PtSiZr (Pnma, #62), uniaxial strain ε = +2.4% along [100]
functional: r2SCAN
V/N: 16.5 Å3/atom
measured: unstrained PtSiZr (Pnma): volume 16.17 Å³/atom (295 K, diffraction)